DFT results

[SevenNet-0 (machine-learned potential)] AlNiMoTa (No. 216): E_f = -0.32 eV atom⁻¹
[r²SCAN] CoLaGe₃ (No. 107), (001) biaxial strain, ε = +1%: theoretical band gap = 0.00 eV [observed: unstrained CoLaGe3 (I4mm): band gap 0 eV (a metal, no gap)]
[r²SCAN] ordered BeGeP₀.₅Sb₀.₅As (No. 5): V/N = 20.5 Å³/atom
[GGA-PBEsol] ordered Ba₁.₅Ca₀.₅WO₃F₄ (No. 1): E_f = -3.20 eV atom⁻¹
[PET-OMat-S+D3(BJ) (machine-learned potential)] rhombohedral Sb, +1.5% [112̄0]/[0001] shear strain: E_strain = 0.694 meV per atom, τ_shear = 0.482 GPa
[HSE06+D3(BJ)] C₅H₁₃N₃O₃ (No. 2), (001) biaxial strain, ε = +2%: theoretical band gap = 5.73 eV
[GGA-PBEsol] VMg₂PN₄ (No. 42): V/N = 11.0 Å³/atom
[r²SCAN] MgAl2O4 (Cmce) (remark: doubtful): direction-averaged hole mass mh (harmonic mean) = 1.696 m_e